Calculated properties

Calculations on K2CuIrH6 (space group P-3m1) (+0.5% biaxial strain in the (0001) plane) with HSE06 (remark: without LO-TO splitting) yield a highest optical phonon frequency at Γ of 2006 cm^-1.

With HSE06, we obtain for ZnO (space group P3m1) (remark: without LO-TO splitting) a highest optical phonon frequency at Γ of 578 cm^-1. In the lab, ZnO (P63mc) shows a highest zone-centre phonon of 552 cm⁻¹ (the silent B1 mode, at 10 K, by inelastic neutron scattering, on a single crystal).

With PBEsol, we obtain for WGeSi (space group Cmmm) (remark: without LO-TO splitting) a highest optical phonon frequency at Γ of 402 cm^-1.

With PBEsol0, we obtain for rocksalt CaO (space group Fm-3m) (remark: without LO-TO splitting) a highest optical phonon frequency at Γ of 294 cm^-1. When it is measured, the highest zone-centre phonon is 311 cm⁻¹.

Calculations on Al3N2Sb (space group P3m1) (on the lattice of Al3N2As) with PET-OMAD-S (machine-learned potential) (remark: without LO-TO splitting) yield a highest optical phonon frequency at Γ of 765 cm^-1.

Calculations on In4Ni3Co (space group Im-3m) with PBEsol (remark: without LO-TO splitting) yield a highest optical phonon frequency at Γ of 213 cm^-1.

With LDA, we obtain for AlCa3O (space group Pm-3m) (remark: without LO-TO splitting) a highest optical phonon frequency at Γ of 304 cm^-1.

With PET-OMAD-S (machine-learned potential), we obtain for NaH (space group Fm-3m) (remark: without LO-TO splitting) a highest optical phonon frequency at Γ of 481 cm^-1. Measurements on it find a highest zone-centre phonon of 500.3 cm⁻¹ (powder, zone-centre TO phonon).